DFT results

Experiment gives LiCl (Fm-3m) a band gap of 9.4 eV. GW (G0W0@PBEsol) predicts that rock-salt LiCl [Fm-3m] has a calculated minimum direct band gap of 9.084 eV.

PBEsol predicts that rhombohedral TiSiC$_2$ [R3m] has a calculated minimum direct band gap of 1.363 eV.

As measured, BaCu2S2 (α, Pnma) has a band gap of 2.3 eV. HSEsol gives beta-BaCu$_2$S$_2$ a calculated minimum direct band gap of 1.263 eV.

PBE0@PBE gives BeZnSe2 [R3m] (+1.5% biaxial strain in the (0001) plane, other dimensions held) a calculated minimum direct band gap of 4.022 eV.

Measurements on unstrained GaAs (cubic, F-43m) find a band gap of 1.4 eV (298 K). HSE06@PBE gives zinc-blende GaAs [F-43m] (-4.5% biaxial strain in the (001) plane, other dimensions held) a calculated minimum direct band gap of 1.951 eV.

GW (G0W0@PBEsol) gives tetragonal GaAl$_2$P$_3$ [I$\bar{4}$m2] a calculated minimum direct band gap of 2.568 eV.

In the lab, In0.75Ga0.25As (alloy, F-43m) shows a band gap of 0.57 eV (12 K, band-to-band photoluminescence peak). HSEsol predicts that In3GaAs4 [P-4m2] has a calculated minimum direct band gap of 0.441 eV.

As measured, CaF2 (Fm-3m) has a smallest direct gap of 11.7 eV (fluorite, single crystal, Γ15-Γ1 interband transition, above exciton peak, reflection spectra). GW (G0W0@PBE) gives alpha-CaF$_2$ a calculated minimum direct band gap of 10.91 eV.

As measured, CuInTe2 (chalcopyrite, I-42d) at ambient pressure has a band gap of 0.95 eV (298 K). LDA gives CuInTe2 [I-42d] (at 1.5 GPa) a calculated minimum direct band gap of 0.177 eV.

PBE0@PBE predicts that tetragonal Ga$_3$P$_2$As [I$\bar{4}$m2] has a calculated minimum direct band gap of 2.823 eV.

When GeO2 (rutile, P42/mnm) at ambient pressure is measured, the band gap is 4.6 eV (single crystal, spectroscopic ellipsometry). GW (G0W0@PBE) gives rutile GeO$_2$ [P4$_2$/mnm] (at 1.5 GPa) a calculated minimum direct band gap of 3.718 eV.

HSE06 predicts that SiGe [Pmma] (-1.5% biaxial strain in the (001) plane) has a calculated minimum direct band gap of 1.238 eV.

GW (G0W0@PBE) gives löllingite (FeAs$_2$) a calculated minimum direct band gap of 0.679 eV.

In experiments on unstrained CdTe (F-43m), the band gap is 1.51 eV (single crystal, 300 K, optical absorption). GW (G0W0@PBE) predicts that zinc-blende CdTe [F$\bar{4}$3m] (-3% uniaxial strain along [111], other dimensions held) has a calculated minimum direct band gap of 1.389 eV.

Experimentally, SrTe (Fm-3m) at ambient pressure has a smallest direct gap of 3.6 eV (optical spectroscopy). MS2 gives rock-salt SrTe [Fm$\bar{3}$m] (at 0.5 GPa) a calculated minimum direct band gap of 2.770 eV.

When LiF (Fm-3m) at ambient pressure is measured, the band gap is 13.6 eV (direct). r2SCAN+D3(BJ) gives rock-salt LiF (at 10 GPa) a calculated minimum direct band gap of 11.23 eV.

Measurements on SiC (F-43m) find a smallest direct gap of 6.0 eV (3C, 298 K). PBE+D3(BJ) predicts that 3C-SiC [F$\bar{4}$3m] has a calculated minimum direct band gap of 4.595 eV.

PW91 predicts that trigonal YAlNAs [P3m1] has a calculated minimum direct band gap of 2.289 eV.

Experiment gives AlSb (phase not stated) a smallest direct gap of 2.3 eV (298 K, at zone centre). PBEsol gives wurtzite AlSb [P63mc] a calculated minimum direct band gap of 0.957 eV.

GW (G0W0@PBE) predicts that HfNiSi [F-43m] (at 8 GPa) has a calculated minimum direct band gap of 1.900 eV.

GW (G0W0@PBE) predicts that antifluorite Na$_2$Te has a calculated minimum direct band gap of 3.507 eV.

In the lab, BN (hexagonal (layered), P63/mmc) shows a smallest direct gap of 6.42 eV (film, 300 K, photocurrent excitation spectroscopy). GW (G0W0@PBE) predicts that BN [F-43m] (+0.5% biaxial strain in the (001) plane) has a calculated minimum direct band gap of 10.93 eV.

GW (G0W0@PBE) gives trigonal ScGaN$_2$ [P3m1] (+2% biaxial strain in the (0001) plane) a calculated minimum direct band gap of 2.615 eV.

Measurements on CdSe (F-43m) find a band gap of 1.7 eV (sphalerite, 300 K, direct). HSE06@PBE gives cubic CdSe [F$\bar{4}$3m] a calculated minimum direct band gap of 1.373 eV.

In experiments on InN (P63mc) at ambient pressure, the band gap is 0.7 eV (photoluminescence). HSEsol gives wurtzite InN [P63mc] (at 4.5 GPa) a calculated minimum direct band gap of 0.804 eV.

Experiment gives MgSe (zinc blende, F-43m) at ambient pressure a band gap of 4.05 eV (300 K). HSE06 predicts that rock-salt MgSe [Fm-3m] (at 1.5 GPa) has a calculated minimum direct band gap of 3.783 eV.

In experiments on ZrNCl (R-3m) at ambient pressure, the smallest direct gap is 3.4 eV (at an unstated temperature, by optical absorption). PBE+D2 predicts that ZrNCl [R-3m] (at 4.5 GPa) has a calculated minimum direct band gap of 2.200 eV.

Measurements on unstrained CdBr2 (R-3m) find a band gap of 4.5 eV. LDA (VWN) gives CdCl2-type CdBr$_2$ (+2.4% biaxial strain in the (0001) plane, other dimensions held) a calculated minimum direct band gap of 2.390 eV.

TPSS predicts that T2-MgAl$_2$C$_2$ has a calculated minimum direct band gap of 2.974 eV.

PBEsol predicts that Na2O [Fm-3m] (-2% uniaxial strain along [001]) has a calculated minimum direct band gap of 1.982 eV.

PBE predicts that antifluorite Be$_2$C (+0.8% uniaxial strain along [111]) has a calculated minimum direct band gap of 4.003 eV.

Experimentally, Li3Sb (Fm-3m) has a smallest direct gap of 3.1 eV (film, optical). HSE06@PBE gives cubic Li$_3$Sb (+0.5% uniaxial strain along [111]) a calculated minimum direct band gap of 2.994 eV.